DFT results

| Crystal | Space group | System | Theory | Remark | Result | measured |
|---|---|---|---|---|---|---|
| Ga₄In₂SeS₅ | - | point defect Va_Ga⁰ (site 3 of 4) in a sheet, 36-atom supercell | LDA | - | electron work function 5.96 eV | - |
| CoSnO3 | R32 | - | SevenNet-l3i5 (machine-learned potential) | - | mean atomic volume 11.8 A^3/atom | - |
| hcp Ru | P63/mmc | (11-20) surface, 8.2 Å film | PBEsol | - | calculated Eg 0.00 eV | bulk Ru (P63/mmc): band gap 0 eV (a metal, no gap) |
| WAg₃ | No. 225 | - | PBE | doubtful: it includes the strain energy of another functional's geometry | ΔH_mix from the Im3̄m end members W and Ag 831.9 meV/atom | - |
| ordered WVS₂.₅Te₁.₅ | No. 8 | - | r²SCAN | doubtful | density of states within about 0.4 eV of the Fermi energy 0.433 states/eV per atom | - |
| Ga₂IrLi | No. 139 | point defect Va_Li⁰, (001) biaxial strain ε = +1.5%, 32-atom cell, relative to the pure elements | PBEsol | - | E_form 0.72 eV | - |
| Ge3Si5 | P3m1 | As substituting for Ge (site 3 of 3), 1 in 12 | PBE | doubtful | substitution energy E_sub 0.32 eV | - |
| Ba₂SO | No. 123 | - | PBEsol | - | D_calc 4.971 g/cc; mean NN distance 2.997 Å; mean interatomic distance between oxygen and its 6 nearest neighbouring atoms 2.998 Å; mean interatomic distance between sulfur and its 6 nearest neighbouring atoms 2.998 Å | - |